Calculated properties

Within r2SCAN, Sr$_2$Al$_2$O$_5$ (space group P4/mmm) is found to have a theoretical minimum direct energy gap of 2.298 eV.
ordered AlP$_{0.5}$As$_{0.5}$ (space group R$\bar{3}$m) was studied in PET-OMat-S (machine-learned potential), where its V/N equals 23.0 Å³ per atom.
ordered Na$_{0.5}$Li$_{0.5}$Sn$_2$Cl$_5$ (space group I422) was studied in HSE06@PBE, where its theoretical band-gap energy equals 3.63 eV.
Within r2SCAN+rVV10, nickel perrhenate (NiRe$_2$O$_8$) (space group P$\bar{3}$) (parallel spins) is found to have a theoretical band-gap energy of 2.81 eV.
C6F4I2 (space group P21/c) was studied in r2SCAN+D3(BJ), where its hole effective mass (harmonic mean over directions) equals 1.851 m₀.
Within r2SCAN, KCoBr3 (space group P63/mmc) (spins ferromagnetic) is found to have a formation energy of -1.28 eV per atom.
HBr phase III (space group Cmc21) (-2.4% biaxial strain in the (001) plane) was studied in HSE06@PBE, where its theoretical band-gap energy equals 5.80 eV.
Within HSE06, LaIrPd (space group Imma) ((001)-plane biaxial strain: +4.5%) is found to have a theoretical band-gap energy of 0.00 eV.
Within PBEsol, HgZn$_5$S$_5$Se (space group P3m1) is found to have an isotropic aggregate V$_S$ of 2.356 km s⁻¹ and a θ$_D$ from the mean sound velocity of 286.4 K.
Within MACE-MPA-0 (machine-learned potential), Y$_4$SeTe$_2$ (space group R$\bar{3}$m) is found to have a Hill-averaged shear modulus G$_H$ of 29.56 GPa, a VRH-averaged elastic modulus E of 74.88 GPa, a c$_{11}$ of 90.04 GPa, a c$_{12}$ of 22.09 GPa, a c$_{13}$ of 43.07 GPa and a c$_{33}$ of 87.69 GPa.
ZrTaGaC (space group P-3m1) was studied in PET-MAD-S 1.6 (machine-learned potential), where its Hill-averaged shear modulus G$_H$ equals 103.0 GPa, its VRH-averaged elastic modulus E equals 254.0 GPa, its c$_{11}$ equals 275.2 GPa, its c$_{12}$ equals 87.26 GPa, its c$_{13}$ equals 105.7 GPa and its c$_{33}$ equals 284.1 GPa.
BaFeGeO$_6$ (space group P312) was studied in PBEsol, where its formation energy equals -1.68 eV per atom.
Within HSE06+D3, SbNS2Cl6 (space group Immm) (at 4 GPa) is found to have a V/N of 22.1 Å³ per atom. Measurements on SbNS2Cl6 (Immm) at ambient pressure find a volume of 26.22 Å³/atom (diffraction).
Within PBEsol, ordered BiSb$_2$O$_4$Br$_{0.5}$Cl$_{0.5}$ (space group I4/mmm) is found to have a formation energy of -1.31 eV per atom.
nickel tantalate (NiTa$_2$O$_6$) (space group P$\bar{4}$2$_1$m) was studied in PBE0, where its magnetic moment per atom equals 0.22 Bohr magnetons per atom.
Within PBEsol, PbSbAsO6 (space group P312) (on the lattice of BaSbAsO6) is found to have a c$_{13}$ of 31.34 GPa, a c$_{33}$ of 98.90 GPa, a c$_{44}$ of 23.26 GPa, a ν (Hill average) of 0.295, a longitudinal acoustic velocity (polycrystalline average) of 4.634 km s⁻¹ and an isotropic aggregate V$_S$ of 2.498 km s⁻¹.
Within PBEsol, LaMn$_2$In$_2$B (space group P4/mmm) is found to have a N(E) within ~0.2 eV of E$_F$ of 0.627 states/eV per atom, a spin polarisation near the Fermi level of -31.32 % and a largest on-site spin moment of 1.713 Bohr magnetons.
Co$_5$Ni$_3$ (space group I$\bar{4}$m2) was studied in HSE06, where its N(E) within ~0.2 eV of E$_F$ equals 0.339 states/eV per atom, its spin polarisation near the Fermi level equals -45.55 % and its largest on-site spin moment equals 2.074 Bohr magnetons.
Within PET-OMat-S (machine-learned potential), Mn$_2$C (space group P6$_3$/mmc) is found to have a V/N of 8.9 Å³ per atom.
Within HSE06, Ag2HgSnSTe3 (space group Cc) is found to have a formation energy of -0.25 eV per atom.
ordered ZnS$_{0.25}$Se$_{0.5}$Te$_{0.25}$ (space group R3m) was studied in Stillinger-Weber (force field), where its frequency of the lowest Γ-point optical mode (negative values denote imaginary frequencies) equals 55.59 cm⁻¹.
Within r2SCAN, RbCs5As2 (space group P3m1) (remark: without LO-TO splitting) is found to have a top zone-centre optical mode of 95 cm⁻¹.
In2Ga2BAs5 (space group Cm) was studied in PBEsol, where its V/N equals 22.6 Å³ per atom.
Within HSE06, TiNb$_{11}$ (space group Cmmm) (ε_[100] = -1%, uniaxial) is found to have a V/N of 17.7 Å³ per atom.